DFT results

Q: What does DFT-PBEsol give for BaCaSiBi [Pmmm]?
A: The formation enthalpy is -0.42 eV per atom.

Task: estimate the HSE03 result for hafnium niobium vanadium sulfide (Hf2Nb3V3S12) [P1] (remark: doubtful).
Answer: electron effective mass m* 0.98 mₑ

Task: estimate the HISS result for LiZn2GaPb intermetallic [I-4m2].
Answer: volume 21.5 Å^3/atom

Task: estimate the SOGGA result for NiAs-type PtSn [P63/mmc].
Answer: volume 19.8 Å^3/atom
In the lab, it shows a volume of 19.91 Å³/atom (diffraction).

Q: What does DFT-HSE06 give for HfMnAuRh intermetallic [F-43m] (constrained to the HfMnRuRh lattice)?
A: The min. optical phonon freq. at Γ (imag. as negative) is 113.7 1/cm.

Task: estimate the DFT-PBEsol result for NbMo4Pt2Cu [P-4m2].
Answer: elastic modulus C33 470.9 GPa, elastic modulus C44 40.12 GPa, Poisson's ratio νH in the Hill approximation 0.364, polycrystalline longitudinal sound velocity 5.362 km s⁻¹, transverse wave speed cT in a polycrystalline solid 2.479 km s⁻¹ and Debye temperature from elastic wave velocities 336.4 K

Q: What does DFT-r2SCAN give for cesium potassium lead fluoride (CsKPbF6) [P3m1] (ε_biax = -3% in the (0001) plane, all other strains zero)?
A: The static dielectric constant κ is 9.0.

Task: estimate the rVV10 result for Mn3LiS4F2 [P-3m1] (-2% strain applied along the [11-20] axis).
Answer: volume 16.0 Å^3/atom

Q: What does DFT-r2SCAN give for ordered CdS0.25Te0.75 [C2/m]?
A: The mean Cd-site bond distance (CN = 6) is 2.977 Å.

Task: estimate the DFT-r2SCAN result for magnesium yttrium oxide (MgY3O) [Pm-3m].
Answer: formation enthalpy -1.33 eV per atom

Q: What does DFT-r2SCAN give for Ga4NP2Sb [P3m1] (+1% strain applied along the [1-100] axis)?
A: The min. optical phonon freq. at Γ (imag. as negative) is 47.32 1/cm.

Q: What does DFT-HSE06 give for hafnium vanadium platinum sulfide (HfV2PtS8) [C2/m]?
A: The formation enthalpy is -1.00 eV per atom.

Q: What does DFT-PBEsol give for Ag2MgGeSe4 [I-4] (under uniaxial strain of +1.6% in the [100] direction, other dimensions fixed) (remark: without LO-TO splitting)?
A: The highest phonon wavenumber at q = 0 (without LO–TO splitting) is 269 1/cm.

Q: What does DFT-PBEsol give for calcium manganese phosphide (CaMn2P2) [P-3m1]?
A: The min. optical phonon freq. at Γ (imag. as negative) is 156.0 1/cm.

Q: What does DFT-HSE06 give for Au2AgPd3In2 intermetallic [C222]?
A: The formation enthalpy is -0.44 eV per atom.

Q: What does DFT (LDA) give for Zn2Ba2OSe2F2 [I4/mmm] (remark: doubtful: it includes the strain energy of another functional's geometry)?
A: The formation enthalpy is -2.29 eV per atom.

Task: estimate the DFT-PBEsol result for HfPd3 intermetallic [Pm-3m].
Answer: average DOS within approximately ±0.2 eV of the Fermi level 0.229 states/eV per atom and mean Fermi speed 3.071 10⁵ m/s

Q: What does WC give for TiAgAl [P63/mmc]?
A: The average DOS within approximately ±0.2 eV of the Fermi level is 0.968 states/eV per atom.

Task: estimate the PET-OMAD-S (machine-learned potential) result for NiCa2SbO6 [Fm-3m].
Answer: volume 11.4 Å^3/atom

Q: What does r2SCAN+D3(BJ) give for As2Se3 [C2/m] (-1.5% strain applied along the [010] axis)?
A: The calculated minimum direct energy gap is 0.871 eV.
Experiment gives unstrained As2Se3 (phase not stated) a smallest direct gap of 2.2 eV (single crystal, optical absorption and photoconduction).

Task: estimate the PET-OMat-S (machine-learned potential) result for Al2LaZn3 intermetallic [P6/mmm] (remark: without LO-TO splitting).
Answer: highest phonon wavenumber at q = 0 (without LO–TO splitting) 302 1/cm

Q: What does EAM (force field) give for CoPdCu intermetallic [Imm2]?
A: The min. optical phonon freq. at Γ (imag. as negative) is 129.3 1/cm.

Task: estimate the PET-MAD-S 1.6 (machine-learned potential) result for gold antimonide (AuSb) [I4/mmm].
Answer: volume 23.5 Å^3/atom

Task: estimate the DFT-HSE06 result for GaSb3N3As [P3m1] (remark: doubtful: the cell is unstable against strain in DFT).
Answer: elastic modulus C11 43.57 GPa, elastic modulus C12 10.71 GPa, elastic modulus C13 8.39 GPa, elastic modulus C33 10.77 GPa and elastic modulus C44 -4.34 GPa

Q: What does MS-B86bl give for Zr2CrAu intermetallic [Fm-3m] (constrained to the Zr2MoAu lattice)?
A: The average DOS within approximately ±0.2 eV of the Fermi level is 0.934 states/eV per atom, the mean Fermi speed is 3.408 10⁵ m/s, the spin polarization P close to the Fermi level is -14.37 % and the largest local magnetic moment (spin contribution) is 3.170 μB.

Task: estimate the DFT-r2SCAN result for calcium tin nitride (CaSnN2) [I-42d].
Answer: electron effective mass m* 0.27 mₑ

Task: estimate the r2SCAN+D3(BJ) result for Sb4Te4SeS [P2/m].
Answer: volume 30.4 Å^3/atom

Q: What does DFT (LDA) give for NbPt3 intermetallic [P4/mmm]?
A: The average DOS within approximately ±0.2 eV of the Fermi level is 0.742 states/eV per atom and the mean Fermi speed is 5.922 10⁵ m/s.

Q: What does SevenNet-0+D3(BJ) (machine-learned potential) give for BaSr4N2S2 [C2/m]?
A: The incompressibility is 44 GPa.

Task: estimate the DD-r2SCANH result for SO2 [P21] (1.5 GPa).
Answer: calculated minimum direct energy gap 7.092 eV

Task: estimate the DFT-r2SCAN result for Föppl-structure LiO (remark: without LO-TO splitting).
Answer: highest phonon wavenumber at q = 0 (without LO–TO splitting) 836 1/cm
In experiments on LiO (P63/mmc), the highest zone-centre phonon is 788 cm⁻¹ (powder, Raman).

Task: estimate the PET-OMat-S (machine-learned potential) result for TaRuCoZn intermetallic [F-43m].
Answer: polycrystalline longitudinal sound velocity 5.223 km s⁻¹, transverse wave speed cT in a polycrystalline solid 2.719 km s⁻¹ and Debye temperature from elastic wave velocities 376.3 K